With hybrid DFT (HSE06), we obtain for a neutral I interstitial in Bi2InSe4I in C2/m (24-atom cell) a calculated width of the largest electronic gap close to EF of 1.281 eV and a calculated electronic gap between occupied and empty levels of 0.000 eV. Calculations on a V_S^{0} center (site 3 of 3) in Ge6S3SeTe2 in Pm (simulation box of 24 atoms) with hybrid DFT (HSE06) yield a calculated width of the largest electronic gap close to EF of 0.467 eV and a calculated electronic gap between occupied and empty levels of 0.467 eV. Calculations on a Cl_O center in AgCNO in P2_1/m (1 of 8 replaced) with HSE06+D3(BJ) yield a calculated width of the largest electronic gap close to EF of 2.748 eV, a calculated electronic gap between occupied and empty levels of 0.537 eV, a cell spin magnetic moment of 1 μB and a maximum site-projected spin moment of 0.222 μB. With DFT (r2SCAN), we obtain for a Ge_As center in As2Ga4InP3 in I-4m2 (1 of 6 replaced) a calculated width of the largest electronic gap close to EF of 0.967 eV and a calculated electronic gap between occupied and empty levels of 0.000 eV. With hybrid DFT (HSE06), we obtain for Si substituting for Ag in chalcopyrite AgInS2 in I-42d (1 in 10) a calculated width of the largest electronic gap close to EF of 1.172 eV and a calculated electronic gap between occupied and empty levels of 0.000 eV. Measurements on undoped AgInS2 (I-42d) find a band gap of 1.87 eV (300 K). Calculations on Ag2AsInTe4 in I-4 with RS-DDH yield a calculated width of the largest electronic gap close to EF of 1.023 eV and a calculated electronic gap between occupied and empty levels of 1.023 eV. With HISS, we obtain for a V_S^{0} center (2-fold site) in Bi2GeMnS6 in R3 (simulation box of 30 atoms) (remark: not the ground state; doubtful: the cells may differ in a second way, such as a distortion that only some of them made, so their differences needn't come from the stated change) a calculated width of the largest electronic gap close to EF of 0.393 eV, a calculated electronic gap between occupied and empty levels of 0.393 eV, a cell spin magnetic moment of 13 μB and a maximum site-projected spin moment of 4.487 μB. With hybrid DFT (HSE06), we obtain for A-type O3Pm2 (remark: 4f levels left out) a calculated width of the largest electronic gap close to EF of 5.301 eV and a calculated electronic gap between occupied and empty levels of 5.301 eV. With LDA+U, we obtain for a Ti_V center (site 1 of 2) in BaO6V2 in C222 (1 of 6 replaced) (remark: doubtful) a calculated width of the largest electronic gap close to EF of 2.685 eV. With DD-PBE0, we obtain for a N_O center (site 2 of 4) in MgO8Ta2Zr in P2 (1 of 16 replaced) a calculated width of the largest electronic gap close to EF of 2.904 eV, a calculated electronic gap between occupied and empty levels of 2.904 eV, a cell spin magnetic moment of 1 μB and a maximum site-projected spin moment of 0.548 μB. Calculations on a N_P^{0} center (site 1 of 2) in Al6AsN3P2 in Pm (simulation box of 24 atoms) with hybrid DFT (HSE06) yield a calculated width of the largest electronic gap close to EF of 0.637 eV and a calculated electronic gap between occupied and empty levels of 0.637 eV. With DFT (LDA), we obtain for a V_Zn^{0} center (site 2 of 5) in CdMg2O8Zn5 in P3m1 (simulation box of 64 atoms) (remark: doubtful: the moment doesn't fit the electron count, so bands are partly filled on this k-mesh) a calculated width of the largest electronic gap close to EF of 0.229 eV and a calculated electronic gap between occupied and empty levels of 0.000 eV. With RS-DDH, we obtain for beta-GaSe in P6_3/mmc a calculated width of the largest electronic gap close to EF of 1.983 eV and a calculated electronic gap between occupied and empty levels of 1.983 eV. Experiment gives it a band gap of 2.0 eV. With PBEsol+U, we obtain for MgLu2TiO6 in P21/c a calculated width of the largest electronic gap close to EF of 3.732 eV and a calculated electronic gap between occupied and empty levels of 3.732 eV. With r2SCAN0, we obtain for SnGeSi12 in R3m a calculated width of the largest electronic gap close to EF of 1.119 eV and a calculated electronic gap between occupied and empty levels of 1.119 eV. With HLE16, we obtain for an Ag_Cd center in CdP2Sn chalcopyrite (1 of 8 replaced) a calculated width of the largest electronic gap close to EF of 0.899 eV and a calculated electronic gap between occupied and empty levels of 0.000 eV. Experimentally, undoped CdP2Sn (chalcopyrite, I-42d) has a band gap of 1.17 eV. With hybrid DFT (HSE06), we obtain for a F_i^{0} center in Al4GaN5 in Cm (simulation box of 50 atoms) (remark: doubtful: the moment doesn't fit the electron count, so bands are partly filled on this k-mesh) a calculated width of the largest electronic gap close to EF of 4.332 eV, a calculated electronic gap between occupied and empty levels of 0.000 eV, a cell spin magnetic moment of 0.769 μB and a maximum site-projected spin moment of 0.079 μB. Calculations on a La_Ac center in AcHO2 in P2_1 (1 of 8 replaced) with DFT (PBEsol) yield a calculated width of the largest electronic gap close to EF of 3.725 eV and a calculated electronic gap between occupied and empty levels of 3.725 eV. With hybrid DFT (HSE06), we obtain for an O_i^{0} center in O5Ti2V in C2/c (simulation box of 32 atoms) (remark: doubtful) a calculated width of the largest electronic gap close to EF of 1.106 eV, a calculated electronic gap between occupied and empty levels of 1.106 eV, a cell spin magnetic moment of 8 μB and a maximum site-projected spin moment of 2.283 μB. Calculations on Al2As4BGa in R3m with hybrid DFT (HSE06) yield a calculated width of the largest electronic gap close to EF of 0.949 eV and a calculated electronic gap between occupied and empty levels of 0.949 eV. Calculations on a S_Te center (site 1 of 7) in Cd6HgTe7 in P1 (1 of 14 replaced) with DSH yield a calculated width of the largest electronic gap close to EF of 1.184 eV and a calculated electronic gap between occupied and empty levels of 1.184 eV. Calculations on an As_Sb center (13-fold site) in Fe3Sb2Ti2 in R3m (1 of 8 replaced) with DFT (PBEsol) yield a calculated width of the largest electronic gap close to EF of 0.655 eV and a calculated electronic gap between occupied and empty levels of 0.655 eV. Calculations on Pb substituting for Ga in Ga2Te5 in I4/m (1 in 16) with sX-LDA yield a calculated width of the largest electronic gap close to EF of 0.591 eV, a cell spin magnetic moment of 1 μB and a maximum site-projected spin moment of 0.163 μB. When Ga2Te5 (I4/m) is measured, the smallest direct gap is 1.36 eV (film, optical absorption corrected for scattering). With DFT (r2SCAN), we obtain for a Mo_V center in F3InV in Pm-3m (1 of 6 replaced) (remark: doubtful) a calculated width of the largest electronic gap close to EF of 0.903 eV. With HISS, we obtain for a Zn_Cd center (site 1 of 3) in Cd3Hg2S2Se3 in R3m (11.1% Zn substitution) a calculated width of the largest electronic gap close to EF of 1.197 eV and a calculated electronic gap between occupied and empty levels of 1.197 eV. Calculations on AgCl6CsSn in P312 with DFT (PBEsol) (remark: doubtful) yield a calculated width of the largest electronic gap close to EF of 2.132 eV. With PBE0, we obtain for MgO8Sn3Zn in Cm a calculated width of the largest electronic gap close to EF of 4.486 eV and a calculated electronic gap between occupied and empty levels of 4.486 eV. Calculations on a N_O center in Lu2O3 in R-3c (1 of 18 replaced) with DD-RSH-CAM (remark: doubtful) yield a calculated width of the largest electronic gap close to EF of 4.000 eV. As measured, undoped Lu2O3 (cubic, Ia-3) has a band gap of 5.8 eV. With DFT (r2SCAN), we obtain for a Ge_Si^{0} center (site 3 of 9) in Ge2Si13Sn in Cm (simulation box of 32 atoms) a calculated width of the largest electronic gap close to EF of 0.338 eV and a calculated electronic gap between occupied and empty levels of 0.338 eV. Calculations on a Ga_V center in kagome-staircase Ni3O8V2 (1 of 4 replaced) with HSEsol yield a calculated width of the largest electronic gap close to EF of 0.829 eV, a calculated electronic gap between occupied and empty levels of 0.649 eV, a cell spin magnetic moment of 10 μB and a maximum site-projected spin moment of 1.701 μB. Experimentally, undoped Ni3O8V2 (Kagome staircase, Cmce) has a band gap of 2.29 eV (single crystal, 300 K, optical absorption). With hybrid DFT (HSE06), we obtain for a H_i^{0} center in As2In8P5Sb in Amm2 (simulation box of 32 atoms) a calculated width of the largest electronic gap close to EF of 0.659 eV and a calculated electronic gap between occupied and empty levels of 0.000 eV. With hybrid DFT (HSE06), we obtain for Br4GaNa in Pnma a calculated width of the largest electronic gap close to EF of 4.832 eV and a calculated electronic gap between occupied and empty levels of 4.832 eV.